Calculated properties

## CoLa4Te2 [I4/mmm], (100) surface, thickness t = 7.3 Å
HSE06 results
electron work function: 2.7 eV

## Al5Ni3Pt2 [P4/mmm]
r2SCAN+rVV10 results
density of states within about 0.2 eV of the Fermi energy: 0.376 states/eV per atom

## Co4ZrHf5 [P4/mmm]
PBEsol+DMFT results
largest screened d-shell local moment in the paramagnetic phase: 0.512 μ_B
highest instantaneous on-site magnetic moment of the d electrons: 1.506 μ_B
effective mass enhancement: 1.655

## TaRh3 [P63/mmc]
r²SCAN results
cell volume per atom: 14 Å³ per atom
lab value: TaRh3 (Pm-3m): volume = 14.38 Å³/atom (diffraction)

## HgSn2S3 [I4/mmm], (100) surface, thickness t = 8.1 Å
LDA results
conduction band minimum below the vacuum level: 3.9 eV

## SnMg4Sr2Ge3 [P-4m2], neutral point defect V_{Mg} (site 3 of 3), 30-atom cell, chemical potentials of the pure elements
PET-OMat-S (machine-learned potential) results
defect formation enthalpy ΔH_f: 0.5 eV

## AlSc3N2 [P6_3/mmc], point defect S_{N}, sublattice concentration 1/16
HSE06 results
density of states within about 0.4 eV of the Fermi energy: 0.257 states/eV per atom

## Fischer's salt (CoK3N6O12), neutral point defect V_{N}, 44-atom supercell
PBEsol results
total spin magnetic moment of the cell: 1 μ_B
largest on-site spin moment: 0.329 μ_B

## GaTaOBr2Cl2 [P1]
r2SCAN+rVV10 results
remark: doubtful: it includes the strain energy of another functional's geometry
formation enthalpy: -1.6 eV/atom

## PtIrRu4W2 [Amm2]
MACE-MPA-0 (machine-learned potential) results
bulk modulus B: 368 GPa

## Au4Er [I4/m]
PBEsol results
formation enthalpy: -0.6 eV/atom

## GaCo2Cr [P4/mmm], neutral point defect V_{Co}, 32-atom supercell
r²SCAN results
density of states within about 0.4 eV of the Fermi energy: 0.828 states/eV per atom